How well do first-principles methods describe VFeCoGa (F-43m)?

Lattice constant a: calculated: DFT (PBEsol) 5.664 Å | experiment: 5.806 Å (polycrystal, 295 K, powder XRD)